With HSE, we obtain for tantalum vanadium oxide (TaVO5) (space group P2/m) (in the TaNbO5 lattice) a computed E_g^dir of 2.473 eV. Calculations on potassium silver sulfide (K5AgS3) (space group P-62m) with HSE06@PBE yield a computed E_g^dir of 2.198 eV. Calculations on In2YAl3N6 (space group Cm) with HSE06@PBE yield a computed E_g^dir of 2.689 eV. Calculations on cotunnite HfO2 (space group Pnma) (at 1.5 GPa) with GGA-PBEsol yield a computed E_g^dir of 3.266 eV. In experiments on HfO2 (monoclinic, P21/c) at ambient pressure, the smallest direct gap is 5.61 eV (powder, 300 K, diffuse reflectance).